Calculated properties

| Crystal | Symmetry | Case | Theory | Result | lab value |
|---|---|---|---|---|---|
| InBNAs | R3m | - | PET-OMat-S (machine-learned potential) | elastic constant C44 26.61 GPa | - |
| Hf2SnO6 | P-3m1 | - | DFT-PBEsol | calculated smallest direct gap 3.071 eV | - |
| hafnium diselenide (HfSe2) | - | nanosheet | DFT-PBEsol | ionization energy 5.47 eV | - |
| HgGaO2 | P4mm | - | PBE+D3(BJ) | formation energy -0.60 eV per atom | - |
| aluminum (Al) | I41/amd | - | DFT (LDA) | volume 18.4 Å³ per atom | Al (Fm-3m): volume 16.60 Å³/atom (diffraction) |
| antimony(III) telluride (Sb2Te3) | R-3m | (0001)-plane biaxial strain: +3% | r²SCAN+rVV10 | lowest optical phonon at the zone centre (negative if imaginary) 45.16 cm⁻¹ | - |
| PbSi5C2Ge4 | Pm | - | GFN1-xTB (tight binding) | density of states within about 0.4 eV of the Fermi level 0.337 states/eV per atom | - |
| SnSi2O6 | C2 | - | rev-vdW-DF2 | hole mass (harmonic mean over directions) 2.895 m_e | - |